When trigonal Al2 Cu1 (space group No. 164) is calculated with EAM (force field), the volume is 15.2 Å³ per atom. As measured, Al2 Cu1 (I4/mcm) has a volume of 14.96 Å³/atom (diffraction).
When tetragonal Al2 Ta2 Ti1 (space group No. 127) is calculated with HSE12, the volume is 16.6 Å³ per atom.
We ran r2SCAN+D3(BJ) on monoclinic Bi6 S2 Te7 (space group No. 12) and found that its volume is 33.2 Å³ per atom.
We ran PET-OMat-S (machine-learned potential) on hexagonal Ag1 In3 Ir2 Y3 (space group No. 189) (at 8 GPa) and found that its volume is 20.5 Å³ per atom.
When Hf2CS MAX phase (space group P63/mmc) (-2% biaxial strain in the (0001) plane) is calculated with r²SCAN, the volume is 14.4 Å³ per atom.
We ran DFT-LDA on CrZn (space group P4/nmm) (spins up-up-down-down) and found that its volume is 12.1 Å³ per atom.
When monoclinic Cu1 Ni1 Rh6 (space group No. 12) is calculated with HSE, the volume is 13.2 Å³ per atom.
When cubic Ir1 Nb3 (space group No. 223) is calculated with GGA-PBEsol, the volume is 16.6 Å³ per atom. Measurements on it find a volume of 16.92 Å³/atom (diffraction).
When MgCu2O3 (space group Pmmn) is calculated with r²SCAN, the volume is 9.9 Å³ per atom. Measurements on it find a volume of 9.94 Å³/atom (diffraction).
We ran r²SCAN on rhombohedral Ag1 I3 (space group No. 166) (at 6 GPa) and found that its volume is 32.6 Å³ per atom.
We ran r²SCAN on tetragonal Co1 Hf4 Zr1 (space group No. 123) (-1.2% uniaxial strain along [001]) and found that its volume is 20.0 Å³ per atom.
When monoclinic La2 O5 Si1 (space group No. 15) is calculated with GGA-PBEsol, the volume is 16.1 Å³ per atom.
When monoclinic C₆H₂F₄ (space group No. 14) is calculated with r2SCAN+D3(BJ), the volume is 10.9 Å³ per atom. In the lab, C6H2F4 (P21/c) shows a volume of 11.81 Å³/atom (173 K, diffraction).
When rhombohedral In7 N1 Sb6 (space group No. 160) is calculated with GGA-PBEsol, the volume is 31.8 Å³ per atom.
We ran HSE on tetragonal Al4 Pt1 Si1 (space group No. 123) and found that its volume is 17.4 Å³ per atom.
When GeCu2O4 (space group C2/c) (-1.5% biaxial strain in the (110) plane) is calculated with GGA-PBEsol (remark: doubtful: it relaxed to a cell whose proportions differ from the given one's by over 8%), the volume is 10.7 Å³ per atom.